Computed values

| Compound | Symmetry | System | measured | Functional | Remark | Result |
|---|---|---|---|---|---|---|
| SrAg2GeS4(001) surface | #23 | 3.8 Å film | bulk SrAg2GeS4 (tetragonal Ag2BaGeS4 type, I-42m): band gap 1.73 eV (powder, diffuse reflectance) | HISS+SOC | - | calculated band gap 3.34 eV |
| Ge2Bi2Se5 | #164 | 2D form, 2 layers | - | GW (G0W0@r2SCAN) | - | calculated smallest direct gap 0.689 eV |
| Ti2AlC MAX phase | #194 | Sn-for-Ti substitution, 1 in 16 | - | r2SCAN meta-GGA | - | substitution energy 3.75 eV |
| HfTa2MoC3 | R3m | (11-20) surface, 6.2 Å film | - | HSE06 hybrid DFT | - | density of states within about 0.2 eV of the Fermi level 0.389 states/eV per atom |
| HfTiGe | #157 | - | - | r2SCAN+SOC | - | density of states within about 0.4 eV of the Fermi level 0.577 states/eV per atom |
| LaAgZn2 | #225 | neutral missing La atom, 32-atom cell, from the pure elements | - | GGA-PBEsol | doubtful | formation energy 1.03 eV |
| Al3N2P | #36 | - | - | B3PW91 | - | volume 13.0 Å³ per atom |
| orthorhombic BeSiN2 | - | Se-for-Be substitution, 25% Se | - | HSE06 hybrid DFT | - | calculated widest gap near the Fermi level 2.536 eV; calculated gap between filled and empty levels 2.536 eV |
| Y3Sc2(001) surface | #15 | 4.1 Å film | - | HISS | - | density of states within about 0.2 eV of the Fermi level 1.115 states/eV per atom |
| TiNb2N3 | #187 | neutral missing Nb atom (site 3 of 3), 48-atom cell | - | r2SCAN meta-GGA | - | density of states within about 0.4 eV of the Fermi level 0.353 states/eV per atom |
| Ta5V2C7 | #166 | P-for-C substitution (site 4 of 4), 14.3% P | - | PBEsol+DMFT | - | largest lasting moment of a d shell in the paramagnet 0.291 μB; largest instantaneous moment of a d shell 1.831 μB |
| Pb5S2Se3 | Immm | (001) surface, 10.6 Å film | - | r2SCAN meta-GGA | - | electron affinity 4.22 eV |